Computed values

SevenNet-0 (machine-learned potential) gives tetragonal AgZn₂ (#140) a formation energy from the elements of 0.03 eV atom⁻¹.
rSCAN predicts that wurtzite AlN (P63mc) (-1.5% uniaxial strain along [11-20]) has a volume of 10.3 Å3/atom. Experiment gives unstrained AlN (P63mc) a volume of 10.43 Å³/atom (diffraction).
GGA-PBEsol predicts that cubic NbW₇ (#229) has a 300 K electron mean free path of 22.39 nm.
GGA-PBEsol predicts that GaBAsSb (R3m) (+0.8% biaxial strain in the (0001) plane) has a transverse elastic wave velocity in the polycrystal of 3.194 km/s and a θD from elastic constants of 383.7 K.
SevenNet-0 (machine-learned potential) predicts that In2BPAs2 (I-4m2) has a min. optical phonon freq. at Γ (imag. as negative) of 43.81 cm^-1.
GGA-PBEsol predicts that L12 ZrIr₃ (+3% biaxial strain in the (001) plane, other dimensions held) has an in-plane ρλ product of 8.310 10⁻¹⁶ Ω m², an out-of-plane (c-axis) ρλ product of 7.505 10⁻¹⁶ Ω m², an energy relative to the unstrained structure of 52.27 meV atom⁻¹ and a half-trace of the in-plane stress tensor (compression negative) of 17.01 GPa.
GGA-PBEsol gives trigonal InGa₂P₂As (#156) a transverse elastic wave velocity in the polycrystal of 2.933 km/s and a θD from elastic constants of 342.8 K.
PET-MAD-S 1.6 (machine-learned potential) gives cubic LiPbF₃ (#221) (remark: without LO-TO splitting) an ω_max(Γ) of 463 cm^-1.
optB88-vdW predicts that rhombohedral C (#166) (-3% biaxial strain in the (0001) plane) has an energy relative to the unstrained structure of 65.08 meV atom⁻¹ and a half-trace of the in-plane stress tensor (compression negative) of -41.49 GPa.
GW (G0W0 from PBEsol) gives w-BN (P63mc) a calculated band gap of 6.72 eV. In the lab, BN (phase not stated) shows a band gap of 6.4 eV (300 K, indirect).
GGA-PBE predicts that hexagonal WC (#187) (+2.4% uniaxial strain along [0001]) has a density of states within about 0.2 eV of the Fermi energy of 0.136 states/eV per atom, a Drude ħω_p (rms average over x, y and z) of 3.051 eV, an ωp (basal plane) of 2.782 eV, an ωp ∥ c of 3.527 eV, a ρ0λ averaged over transport directions of 29.10 10⁻¹⁶ Ω m² and an in-plane ρλ product of 32.57 10⁻¹⁶ Ω m².
PET-OMAD-S (machine-learned potential) gives fluorite CdF₂ (at 5 GPa) a VRH shear modulus G of 32.47 GPa, an E_Hill of 90.17 GPa, a single-crystal elastic constant C11 of 205.9 GPa, a single-crystal elastic constant C12 of 99.55 GPa, a single-crystal elastic constant C44 of 23.07 GPa and a Poisson's ratio νH in the Hill approximation of 0.389. In experiments on CdF2 (Fm-3m) at ambient pressure, the shear modulus is 33 GPa and the C12 is 66.74 GPa. In experiments on CdF2 (cubic, Fm-3m) at ambient pressure, the C44 is 21.8 GPa. In experiments on CdF2 (fluorite, Fm-3m) at ambient pressure, the C11 is 184 GPa (single crystal, 295 K) and the Poisson's ratio is 0.36 (295 K, Hill average of single-crystal constants, ultrasonic pulse).
GGA-PBEsol predicts that GaAlAs2 (P3m1) has a volume of 23.0 Å3/atom.
GW (G0W0 from PBEsol) gives tetragonal PbTiO₃ (#99) a calculated minimum direct band gap of 3.969 eV.
GGA-PBEsol predicts that CaBe2P2 (P-3m1) has a min. optical phonon freq. at Γ (imag. as negative) of 139.7 cm^-1, an average lattice thermal conductivity at 300 K of 24.77 W/m-K, an in-plane (⊥ c) lattice thermal conductivity at 300 K of 28.66 W/m-K, a κL along the c axis at 300 K of 17.00 W/m-K and an orientation-averaged phonon thermal conductivity at 300 K for isotopically pure material of 25.49 W/m-K.
mBJ gives rhombohedral NaNCO (#160) (+1.5% biaxial strain in the (0001) plane) a CBM effective mass of 0.71 m0.
GGA-PBEsol predicts that layered perovskite Sr₂TiO₄ (at 2 GPa) has a volume of 13.3 Å3/atom. In experiments on Sr2TiO4 (I4/mmm) at ambient pressure, the volume is 13.58 Å³/atom (diffraction).
DFT-LDA predicts that rhombohedral ordered AlP₀.₅As₀.₅ (#160) has a hole eff. mass (directional harmonic avg.) of 0.286 m0.
GGA-PBEsol gives cubic ordered Nb₀.₅Ta₀.₅Ru (#225) a formation energy from the elements of -0.20 eV atom⁻¹.
r²SCAN gives wurtzite SiGe (P63mc) (-1.6% biaxial strain in the (0001) plane) a unit-cell parameter a of 3.841 Å, a cell parameter along the c axis of 6.481 Å, a ρ_calc of 4.040 g/cm^3, a mean NN distance of 2.369 Å, a shortest bond length from Ge to its first coordination sphere of 2.369 Å and a maximum distance from Ge to its first-shell neighbors of 2.406 Å.
PBE+rVV10L predicts that tetragonal ordered Mg₀.₅Zn₀.₅O (#115) (-2% biaxial strain in the (100) plane) has a volume of 11.9 Å3/atom.
DFT-LDA gives HfTiN2 (P4/nmm) a density of states within about 0.2 eV of the Fermi energy of 0.382 states/eV per atom.
rSCAN predicts that tetragonal PtS (at 3 GPa) has a volume of 18.3 Å3/atom. Experimentally, PtS (P42/mmc) at ambient pressure has a volume of 18.36 Å³/atom (diffraction).
GGA-PBEsol gives cubic ordered Cs₀.₂₅K₀.₇₅Br (#221) a formation energy from the elements of -1.83 eV atom⁻¹.